compound & symmetry & system & experimental value & functional & remark & volume [A^3/atom] \\
\hline
Pd9Fe7 & I4/mmm & +0.5% (110) biaxial strain & - & MEAM (force field) & not the ground state; doubtful: it relaxed to a cell whose proportions differ from the given one's by over 8% & 13.9 \\
PS2 & P-3m1 & - & - & SCAN+rVV10 & - & 17.9 \\
Zn4CuIr3 & Cmcm & - & - & SevenNet-0 (machine-learned potential) & - & 13.9 \\
C2Cl4 & P21/c & 2 GPa & - & HSE06+D3 & - & 20.3 \\
NbSr2N3 & C2/c & - & - & GGA-PBEsol & - & 17.3 \\
ordered SnS0.5Te0.5 & Amm2 & - & - & r2SCAN+rVV10 & - & 28.1 \\
Fe2Sn & P-3m1 & - & Fe2Sn (P63/mmc): volume = 13.45 Å³/atom (diffraction) & r²SCAN & doubtful & 14.6 \\
Pb2SnSe3 & P-3m1 & - & - & r²SCAN & - & 28.8 \\
PbFeGe & Pbcm & - & - & MACE-MPA-0 (machine-learned potential) & - & 18.8 \\
CaSrSCl2 & P2/m & - & - & rev-vdW-DF2 & - & 27.5 \\
Bi2S3 & P31c & -0.8% (0001) biaxial strain & unstrained Bi2S3 (Pnma): volume = 24.91 Å³/atom (diffraction) & HSE & - & 26.4 \\
Ni3Fe4 & I4/mmm & - & - & EAM (force field) & doubtful: it relaxed to a cell whose proportions differ from the given one's by over 8% & 11.6 \\
In2Au & Pnma & -3% (001) biaxial strain & unstrained In2Au (Fm-3m): volume = 22.91 Å³/atom (diffraction) & PET-MAD-S 1.6 (machine-learned potential) & - & 21.9 \\
Cu2HgGeSe3Te & Aem2 & - & - & PET-MAD-S 1.6 (machine-learned potential) & - & 24.6 \\
PdEu & Cmcm & - & - & PET-OMat-S (machine-learned potential) & - & 25.5 \\
C15 Rh2Pu & - & - & volume = 17.49 Å³/atom (diffraction) & GGA-PBEsol & - & 17.0 \\